First-principles data

RbW2O6 (Fd-3m), -1.6% biaxial strain in the (001) plane
functional: DFT-LDA
remark: doubtful
total energy per atom referenced to zero strain: 6.666 meV per atom

monoclinic MoReS4 (#12), +1% uniaxial strain along [001]
functional: r2SCAN+D3(BJ)
longest center-to-vertex distance in the S coordination polyhedron: 2.458 Å
average strain perpendicular to the loading direction: -0.204 %

monoclinic TiMoAl4 (#13)
functional: MACE-MPA-0 (machine-learned potential)
arithmetic mean of the Voigt and Reuss shear moduli: 60.38 GPa
Hill-averaged Young's modulus: 159.6 GPa
Poisson's ratio (Hill): 0.322
polycrystalline longitudinal sound velocity: 7.120 km s⁻¹
polycrystalline transverse sound velocity: 3.652 km s⁻¹
Debye characteristic temperature from elastic data: 489.6 K

rhombohedral germanium telluride
functional: GLLB-SC
calculated band-gap energy: 0.73 eV
experiment: optical gap = 0.5 eV

Fe5PtNi4 (P4/mmm)
functional: SevenNet-0 (machine-learned potential)
mean atomic volume: 11.9 Å³/atom

rhombohedral BiTiO3 (#167)
functional: GGA-PBEsol
crystallographic density D_x: 8.511 g/cm3
mean nearest-neighbor separation: 2.086 Å
a-axis lattice constant: 5.701 Å
length of lattice vector c: 12.68 Å
⟨d⟩ from the Ti site to its 6 NNs: 2.007 Å

monoclinic SiZr5N6 (#12)
functional: DFT-LDA
N(E) within ~0.4 eV of E_F: 0.278 states/eV per atom

1T-hafnium diselenide (#164)
functional: HSE
calculated band-gap energy: 0.93 eV
experiment: band gap = 1.0 eV (295 K, scanning tunnelling spectroscopy)